[DFT-r2SCAN] Na3Ti3Mo4Si4N16 (P-3m1, #164): volume = 10.6 Å^3/atom
[DFT-HSE06] Cu4Mg3TeO8 (R-3m): volume = 11.9 Å^3/atom
[HSEsol] OsSeS (Pca2_1, #29): volume = 15.7 Å^3/atom
[r2SCAN+rVV10] boron nitride (BN) (P-62c, #190): volume = 9.1 Å^3/atom; vs observed: BN (F-43m): volume = 5.91 Å³/atom (diffraction)
[DFT-PBEsol] LaC6 (P63/mmc): volume = 10.9 Å^3/atom
[r2SCAN+rVV10] Hf5Ti8Se12S14 (P-3m1): volume = 21.7 Å^3/atom
[r2SCAN+rVV10] In7As5Te3 (Cc): volume = 30.6 Å^3/atom
[DFT-r2SCAN] YGeTe3 (P-31m): volume = 35.5 Å^3/atom
[r2SCAN+rVV10] BaLa9As8SeS (R3m, #160): volume = 29.6 Å^3/atom
[DFT-r2SCAN] LiCaZnAlO4 (I-4, #82): volume = 11.2 Å^3/atom
[DFT-r2SCAN] Ca4Ir3 (I-43d, #220): volume = 22.7 Å^3/atom
[DFT-r2SCAN] Ta2CN (I4_1/amd, #141): volume = 10.9 Å^3/atom
[r2SCAN+rVV10] Eu4Te3 (R-3m): volume = 36.6 Å^3/atom
[DFT-r2SCAN] Zr3N2 (R-3c, #167): volume = 14.5 Å^3/atom
[DFT-HSE06] RaRu(SO4)2 (P-3, #147): volume = 14.0 Å^3/atom
[DFT-r2SCAN] Ta3W4N9 (P-31m, #162): volume = 10.9 Å^3/atom
[DFT-r2SCAN] Rb2GeBr4 (P2_1/m, #11): volume = 36.8 Å^3/atom
[DFT-r2SCAN] Hf2WO6F2 (Cmm2, #35): volume = 13.0 Å^3/atom
[r2SCAN+rVV10] Mg3HfO2(BO3)2 (P2_1/c, #14): volume = 9.9 Å^3/atom
[r2SCAN+rVV10] gold (Au) (R-3, #148): volume = 17.7 Å^3/atom; vs observed: Au (Fm-3m): volume = 16.88 Å³/atom (293 K, diffraction)
[r2SCAN+rVV10] Cs3Ca2F7 (P4/mmm, #123): volume = 19.8 Å^3/atom
[DFT-r2SCAN] SrCu2SiS4 (I-42m, #121): volume = 19.7 Å^3/atom
[r2SCANh] Ag16Al15ReSe24S8 (P1, #1): volume = 23.7 Å^3/atom
[DFT-r2SCAN] Co5Ga (C2/m, #12): volume = 11.3 Å^3/atom